DFT results

At the GGA-PBEsol level, intermetallic Sr2Pt3AgSn4 (P-4m2) shows a density of electronic states g(E) within roughly 0.4 eV on either side of the Fermi level of 0.459 states/eV per atom.

According to HSE, a neutral La vacancy (17-fold site) in La4NiGa3 (Pmm2) (32-atom cell, from the pure elements) (remark: doubtful: it includes the strain energy of another functional's geometry) has a defect formation enthalpy ΔHf of 2.7 eV.

At the r²SCAN level, the neutral indium self-interstitial in intermetallic Ir3In7 (Im-3m) (periodic cell with 40 atoms) (remark: doubtful) shows a total spin magnetic moment of the cell of 0.500 μB and a maximum atom-resolved spin moment of 0.061 μB.

At the r²SCAN level, the (11-20) facet of LaOH (R-3m) (thickness t = 8.0 Å) shows an ionization potential (IP) of 4.3 eV.

According to HSE, the (11-20) facet of GaTi4C2Se (P-6m2) (thickness t = 7.8 Å) has a calculated band gap of 0.0 eV.

At the HISS level, the (110) facet of intermetallic TaRuCoGa (F-43m) (thickness t = 4.3 Å) shows a density of electronic states g(E) within roughly 0.2 eV on either side of the Fermi level of 0.289 states/eV per atom, a spin polarisation in the vicinity of the Fermi level of -27.55 % and a maximum atom-resolved spin moment of 1.623 μB.

At the HSE level, the (010) facet of ordered Cd0.6Zn0.4Se0.2Te0.8 (Imm2) (thickness t = 6.6 Å) shows an ionization potential (IP) of 5.6 eV.

At the GGA-PBEsol level, a neutral vanadium antisite on the zinc site (next to 2 Cu, 2 V and 8 Zn) in intermetallic VCuZn6 (P4/mmm) (supercell size: 32 atoms, reference: pure elements) shows a defect formation enthalpy ΔHf of 0.3 eV.

According to PET-MAD-S 1.6 (machine-learned potential), SrIrCuZn (R3m) has a softest optical mode frequency at q = 0 (negative if unstable) of 64.65 cm^-1.

At the HLE17 level, the (11-20) facet of beryllium zinc telluride BeZnTe2 (P3m1) (thickness t = 4.1 Å) shows an ionization potential (IP) of 7.0 eV.

At the GGA-PBEsol level, Pb2CdS3 (Immm) (remark: without LO-TO splitting) shows a maximum zone-center phonon frequency (no LO-TO splitting) of 235 cm^-1.

According to GGA-PBEsol, intermetallic Nb2Ru3Al (P4/mmm) has a B0 of 244 GPa.

According to HISS, SrWO4 (Cmc21) has a calculated Eg^dir of 4.595 eV.

At the r2SCAN+rVV10 level, a nanosheet of Sn3Se3S (P21/m) (1 ML) shows a cleavage energy of 0.5 J/m^2.

As measured, FeAl (Pm-3m) has an ordered moment of 0 μB (for Fe). At the HSE level, FeAl (Pm-3m) shows a density of electronic states g(E) within roughly 0.4 eV on either side of the Fermi level of 0.752 states/eV per atom, a spin polarisation in the vicinity of the Fermi level of -83.28 % and a maximum atom-resolved spin moment of 0.984 μB.

According to GGA-PBEsol, a neutral nickel antisite on the iodine site in Ni2LiIO6 (R3) (supercell size: 40 atoms, reference: pure elements) (remark: doubtful) has a defect formation enthalpy ΔHf of -0.9 eV.

In the lab, Fe2AlB2 (Cmmm) shows an ordered moment of 1.3 μB (for Fe, at 8 K, by neutron diffraction, on a powder). At the r²SCAN level, the iron aluminum boride Fe2AlB2 (P4/mbm) shows a density of electronic states g(E) within roughly 0.4 eV on either side of the Fermi level of 0.152 states/eV per atom, a spin polarisation in the vicinity of the Fermi level of 40.97 % and a maximum atom-resolved spin moment of 1.605 μB.

At the GGA-PBEsol level, the (010) facet of intermetallic Au8Ag3Al2 (Cmmm) (thickness t = 22.4 Å) shows a work function of 4.3 eV.

According to PET-OMat-S (machine-learned potential), a neutral Ta-on-Ir antisite (next to 12 Ir) in TaIr7 (Fm-3m) (32-atom cell, Ta-rich) has a defect formation enthalpy ΔHf of -2.7 eV.

According to SCAN, a neutral In vacancy (site 2 of 4) in In2PAs (Cc) (32-atom cell, from the pure elements) (remark: doubtful: it includes the strain energy of another functional's geometry) has a defect formation enthalpy ΔHf of 4.4 eV.

According to PBEsol+DMFT, Co2FeAl (Fm-3m) has a max. long-lived d moment (PM state) of 2.563 μB and a largest instantaneous d-electron local moment of 2.775 μB.

At the HSE level, a film with its surfaces parallel to the (101) planes of intermetallic Zr3Fe2Au (thickness ≈ 9 Å, indices referred to the ordered cell, Ru substituted for the outermost Fe) shows a calculated band gap of 0.0 eV.

At the rev-vdW-DF2 level, the (001) facet of V3SiC (Pnma) (thickness t = 16.7 Å) shows a calculated band gap of 0.0 eV.

At the r2SCAN+D3(BJ)-ATM level, Sn3VS6Se2 (Cm) shows a maximum atom-resolved spin moment of 1.079 μB.